Band gap, by material and method

LaSeF (P63/mmc): calculated: LDA 1.57 eV; HSE06 2.62 eV; GGA-PBEsol 1.56 eV | measured: 2.81 eV (powder, diffuse reflectance)
BaGdCuSe3 (Cmcm): calculated: HSE06 1.77 eV; GGA-PBE 1.08 eV; r2SCAN+rVV10 1.24 eV | measured: 1.96 eV (diffuse reflectance)
YOsB2 (Pnma): calculated: GGA-PBE 0.00 eV; r²SCAN 0.00 eV | measured: 0 eV (B2LuRu type, a metal, no gap)
hexagonal ZrRuAs: calculated: GGA-PBEsol 0.00 eV; r²SCAN 0.00 eV; GGA-PBE 0.00 eV | measured: 0 eV (Fe2P type, a metal, no gap)